cubic perovskite KMgF3 (Pm-3m): calculated and measured properties

Debye temperature. Calculations give 528.5 K with SevenNet-0 (machine-learned potential) and 527.6 K with DFT (PBE). Measurements give 557 K (cubic perovskite, 298 K, from elastic constants, from room-temperature elastic constants, Hill average, ultrasonic pulse).

Lattice constant a. Calculations give 4.051 Å with DFT (PBE). Measurements give 3.989 Å (cubic perovskite), 3.986 Å (diffraction) and 4.01 Å (E2_1 (perovskite type)).

Transverse speed of sound. Calculations give 3.796 km/s with SevenNet-0 (machine-learned potential) and 3.788 km/s with DFT (PBE). Measurements give 3.938 km/s (perovskite, single crystal, 298 K, Hill average of single-crystal constants, ultrasonic pulse), 3.87 km/s (perovskite structure, polycrystal) and 3.934 km/s (perovskite, single crystal, 293 K, Hill average of single-crystal constants, ultrasonic pulse).

C44. Calculations give 44.07 GPa with SevenNet-0 (machine-learned potential) and 43.92 GPa with DFT (PBE). In the lab it is 50 GPa (298 K, ultrasonic pulse superposition) and 49.83 GPa.

Bulk modulus. Calculations give 66.74 GPa with DFT (PBE) and 68.89 GPa with SevenNet-0 (machine-learned potential). Measurements give 71.2 GPa (cubic perovskite, high-pressure synchrotron powder x-ray diffraction) and 75.11 GPa (perovskite, single crystal, 293 K, adiabatic, ultrasonic pulse).

Longitudinal speed of sound. Calculations give 6.428 km/s with DFT (PBE) and 6.494 km/s with SevenNet-0 (machine-learned potential). Experiment gives 6.683 km/s (cubic perovskite, 298 K, Hill average of single-crystal elastic constants, ultrasonic pulse), 6.62 km/s (perovskite structure, polycrystal) and 6.669 km/s (cubic perovskite, 293 K, Hill average of single-crystal elastic constants, ultrasonic pulse).